[r2SCAN] LaSi₂P₆ (Cmc2₁, No. 36), (110) facet, terminated by 2 P over LaSiP and, on the other side, terminated by P over 2 P: mean surface excess energy per unit area = 0.93 J/m^2, average isotropic surface stress (positive = tensile) = 0.8 N/m
[DD-RSH-CAM] NbSeCl3 (P2/c), interstitial H: ε(+1/0) − Ev = 1.02 eV, Ec − ε(+1/0) = 1.65 eV, ε(0/−1) − Ev = 2.27 eV, Ec − ε(0/−1) = 0.40 eV
[HSE06] low quartz (silicon dioxide), Hᵢ–Hᵢ (remark: H_i–H_i(+2) is lower with its parts further apart): total magnetization for charge state q = +2 = 0 μB
[r2SCAN+rVV10] lead(II) telluride (Cmcm, No. 63): average volume per atom = 33.8 Å^3/atom; vs experiment: PbTe (Fm-3m): volume 29.18 Å³/atom (diffraction)
[r2SCAN] Ba2Zr6O13 (C2/m), (001) surface, ending in Zr over O and O: average surface stress (fxx + fyy)/2 (positive in tension) = 1.8 N/m
[HSE06] indium(III) bromide (R3̄, No. 148), Va_In: ε(+1/0) − Ev = 1.25 eV, Ec − ε(+1/0) = 2.56 eV, ε(0/−1) − Ev = 1.74 eV, Ec − ε(0/−1) = 2.07 eV, ε(−1/−3) − Ev = 2.38 eV, Ec − ε(−1/−3) = 1.42 eV
[r2SCAN with HSE06 band edges] Ga₃O₃(PO₄) (R3m, No. 160), Mg_Ga (remark: further charges may be stable): 300 K emission peak width (FWHM) for capture of a CBM electron by the 0 charge state = 0.75 eV
[r2SCAN+rVV10 with HSE06 band edges] vanadium(V) oxide (Pnma, No. 62), Va_O, Wyckoff position 4c at (0.29, 0.25, 0.88) (remark: further charges may be stable): photoluminescence linewidth at 300 K for recombination of a valence-band hole with the defect in charge state +1 = 0.51 eV
[r2SCAN] Fe₀.₄₆₇Co₀.₅₃₃Ti₂S₄ (C2/m, No. 12), random-alloy phase (remark: One of its two starts of the spins gave no result, and may have been far lower, so its energies are only upper limits): mean abs. μ_spin in Co spheres = 1.87 μB, mean abs. μ_spin in Fe spheres = 3.02 μB, mean abs. μ_spin in Ti spheres = 0.35 μB
[r2SCAN with HSE06 band edges] barium calcium tungstate (I4/m, No. 87), Li_Ca: ε(+1/0) − Ev = 0.79 eV, Ec − ε(+1/0) = 3.54 eV, ε(0/−1) − Ev = 0.91 eV, Ec − ε(0/−1) = 3.42 eV
[PBE0] wurtzite BeO (P63mc), Li on Be's site next to a vacancy of O (remark: Li_Be–v_O(-3) is lower with its parts further apart): ε(−1/−3) − Ev = 9.45 eV
[r2SCAN] PbOsO₃ (Fd3̄m, No. 227), dilute Ge impurity (remark: it replaces Os): enthalpy of dissolution per solute atom at saturation = 0.38 eV, solute-induced volume change = -3.3 Å³ per solute atom